Volume, by material and method

CuScS2 (P3m1)
- calculated, SevenNet-l3i5 (machine-learned potential): 18.31 Å³/atom
- calculated, BLYP: 19.51 Å³/atom
- calculated, LDA: 16.99 Å³/atom
- calculated, PBE: 18.36 Å³/atom
- calculated, r²SCAN: 18.11 Å³/atom
- lab: 18.40 Å³/atom (diffraction)

DyBi2O4I (P4/mmm)
- calculated, SevenNet-l3i5 (machine-learned potential): 18.96 Å³/atom
- calculated, PBE: 18.96 Å³/atom
- calculated, r²SCAN: 18.5 Å³/atom
- lab: 18.23 Å³/atom (diffraction)

C6H4CuN4O2 (P21/c)
- calculated, r²SCAN+rVV10: 10.34 Å³/atom
- lab: 10.88 Å³/atom (293 K, diffraction)

C4H7I2NS2 (Cc)
- calculated, PET-MAD-S 1.6 (machine-learned potential): 15.85 Å³/atom
- calculated, r²SCAN: 15.93 Å³/atom
- calculated, HSE06: 18.37 Å³/atom
- calculated, PBEsol: 15.43 Å³/atom
- calculated, r²SCAN+D3(BJ): 14.89 Å³/atom
- lab: 15.58 Å³/atom (293 K, diffraction)

BaMg2V2O8 (I41/acd)
- calculated, r²SCAN+U: 12.53 Å³/atom
- calculated, r²SCAN: 12.53 Å³/atom
- lab: 12.55 Å³/atom (diffraction)

La3Ga4Cl (I4/mcm)
- calculated, r²SCAN: 23.98 Å³/atom
- calculated, PBE: 24.18 Å³/atom
- lab: 23.85 Å³/atom (293 K, diffraction)

Ti6Ge5 (Ibam)
- calculated, LDA: 15.06 Å³/atom
- calculated, r²SCAN: 15.86 Å³/atom
- calculated, PBEsol: 15.5 Å³/atom
- calculated, the learned potential PET-MAD, at its own relaxed structure and not DFT's: 15.89 Å³/atom
- calculated, the RPA on the volume (on r²SCAN's orbitals): 15.87 Å³/atom
- lab: 16.00 Å³/atom (diffraction)

(NH4)4P4O12 (Cmce)
- calculated, r²SCAN+rVV10: 9.61 Å³/atom
- lab: 9.91 Å³/atom (diffraction)

FeRu2(CO)6Cl6·3H2O (P-1)
- calculated, r²SCAN+U+rVV10: 15.47 Å³/atom
- calculated, rVV10: 15.76 Å³/atom
- calculated, r²SCAN+rVV10: 15.41 Å³/atom
- lab: 16.04 Å³/atom (120 K, diffraction)

Ca(N3)2·2H2O (P21/c)
- calculated, r²SCAN+rVV10: 9.82 Å³/atom
- lab: 10.31 Å³/atom (diffraction)

antiferroelectric orthorhombic NaNbO3 (Pbcm)
- calculated, HSE06: 11.84 Å³/atom
- calculated, PBEsol: 11.83 Å³/atom
- calculated, PBE+D3: 11.91 Å³/atom
- calculated, r²SCAN: 11.86 Å³/atom
- calculated, PBE0: 11.84 Å³/atom
- lab: 11.88 Å³/atom (diffraction)
- lab: 11.92 Å³/atom (diffraction)
- lab: 11.88 Å³/atom (diffraction)

C5H6N6 (P2/c)
- calculated, r²SCAN+rVV10: 9.37 Å³/atom
- lab: 9.91 Å³/atom (153 K, diffraction)

Zr3In (Pm-3m)
- calculated, r²SCAN+rVV10: 22.01 Å³/atom
- calculated, revTPSS: 21.65 Å³/atom
- calculated, r²SCAN: 22.26 Å³/atom
- calculated, PBE: 22.35 Å³/atom
- lab: 22.18 Å³/atom (diffraction)

Hg2AlSbCl4 (Pbcn)
- calculated, r²SCAN+rVV10: 28.91 Å³/atom
- lab: 28.80 Å³/atom (293 K, diffraction)

K2MgB4N4H20 (I41/a)
- calculated, r²SCAN: 9.83 Å³/atom
- lab: 10.09 Å³/atom (298 K, diffraction)

marcasite-type CrSb2
- calculated, HSE06: 23.54 Å³/atom
- calculated, r²SCAN: 23.43 Å³/atom
- calculated, LDA: 21.13 Å³/atom
- calculated, PBE: 23.05 Å³/atom
- calculated, PBE0: 23.46 Å³/atom
- lab: 22.59 Å³/atom (diffraction)